Calculated properties

1. hexagonal europium digermanide [P6/mmm], +1% biaxial strain parallel to (0001): LDA computed VBM–CBM gap 0.00 eV
2. orthorhombic Ag11CuSn4 [Amm2], +0.8% biaxial strain parallel to (001): PBE computed VBM–CBM gap 0.00 eV
3. 3R-molybdenum(IV) sulfide, under 4 GPa: GW (G0W0@PBE) computed VBM–CBM gap 0.92 eV
4. rhombohedral BiSbTe3 [R3m]: PBE+D3(BJ) (remark: doubtful: the gap is so narrow that the bands may be crossed or inverted) computed VBM–CBM gap 0.07 eV
5. orthorhombic HfN4NbTi2 [Pmm2], under 3 GPa: PBE computed VBM–CBM gap 0.00 eV
6. monoclinic HfO6Sr2Zr [P21/c], +0.8% biaxial strain parallel to (001): TASK computed VBM–CBM gap 5.06 eV
7. cubic CdNi2O4 [Fd-3m], spin polarisation off: HSE06 computed VBM–CBM gap 0.00 eV
8. Sr2MgWO6 [P4/mbm]: WC computed VBM–CBM gap 0.00 eV [experiment: Sr2MgWO6 (I4/m): optical gap = 3.6 eV (at room temperature, from the onset of optical absorption)]
9. TiO2-II [Pbcn], +1% uniaxial strain along [001]: HSE06 computed VBM–CBM gap 4.19 eV [experiment: TiO2 (Pbcn): optical gap = 3.18 eV (nanostructure, roughly, taken as an indirect gap, at an unstated temperature, by EELS and diffuse reflectance, on a nanocrystalline powder)]
10. monoclinic In6S2Se3Te4 [Cm]: LDA (remark: doubtful: the gap is so narrow that the bands may be crossed or inverted) computed VBM–CBM gap 0.02 eV
11. vacancy-ordered double perovskite cesium tin(IV) bromide: HSEsol computed VBM–CBM gap 2.44 eV
12. Al4Se3S [P3m1], +1.6% biaxial strain in the (0001) plane, other dimensions held: HSE06@PBE computed VBM–CBM gap 1.90 eV
13. orthorhombic CoCu3Fe2Pt2 [Pmm2]: PBE computed VBM–CBM gap 0.00 eV
14. A-type yttrium(III) oxide, under 10 GPa: GW (G0W0@PBE) computed VBM–CBM gap 5.90 eV [experiment: Y2O3 (cubic, Ia-3) at ambient pressure: band gap = 5.6 eV]
15. AlBiFe2O6 [R3], on the lattice of ScBiFe2O6: HSE06 computed VBM–CBM gap 2.56 eV
16. LaScO3 [P3m1]: HSE06 computed VBM–CBM gap 5.11 eV [experiment: LaScO3 (Pnma): band gap = 6.0 eV (onset of optical conductivity)]
17. orthorhombic ruthenium diphosphide [Pnnm], at the lattice parameters of RuAs2: r2SCAN computed VBM–CBM gap 0.63 eV [experiment: unstrained RuP2 (Pnnm): optical gap = 0.8 eV (300 K, direct)]
18. AgCu3O2 [Cmce], +2% uniaxial strain along [100], other dimensions held: PBEsol0 computed VBM–CBM gap 2.58 eV
19. cubic Ca3Pb [Pm-3m], -2% biaxial strain parallel to (110): r2SCAN computed VBM–CBM gap 0.00 eV
20. orthorhombic BaO6SrZr2 [Pmm2], uniaxial strain ε = -1.5% along [001]: PBEsol computed VBM–CBM gap 3.20 eV
21. quartz (silicon dioxide) [P3221], under 1.5 GPa: PBE0+D4 computed VBM–CBM gap 8.55 eV [experiment: SiO2 (quartz, P3121) at ambient pressure: band gap = 9.0 eV (approximate)]
22. Ga3N2P [P63mc]: HSEsol computed VBM–CBM gap 0.00 eV
23. tetragonal AuNi2TiZn2 [P4mm], under biaxial strain of -2.4% in the (100) plane, other dimensions fixed: PBE computed VBM–CBM gap 0.00 eV
24. In2PAs [P-4m2]: r2SCAN+D3(BJ) computed VBM–CBM gap 0.60 eV
25. trigonal Hg3S2Se [P3m1], at the lattice parameters of Cd3S2Se: B3LYP computed VBM–CBM gap 0.00 eV
26. monoclinic rubidium fluorosulfite [P21/m], +1% biaxial strain parallel to (001): HSE06@PBE computed VBM–CBM gap 5.74 eV
27. cubic cesium tin triiodide [Pm-3m]: revPBE (remark: doubtful: the gap is so narrow that the bands may be crossed or inverted) computed VBM–CBM gap 0.10 eV
28. rhombohedral Li2NbO6Ta [R3], uniaxial strain ε = +1.5% along [1-100]: PBE computed VBM–CBM gap 3.37 eV
29. ZnIn2 [I4/mcm], +2.4% uniaxial strain along [001]: AM05 computed VBM–CBM gap 0.00 eV
30. rhombohedral Ge5Se2Te3 [R-3m], under 0.5 GPa: HSE06 computed VBM–CBM gap 0.43 eV
31. cubic La2O7Pt2 [Fd-3m]: PBE computed VBM–CBM gap 0.80 eV
32. tetragonal Au4O4W [I4/mmm]: LDA computed VBM–CBM gap 0.00 eV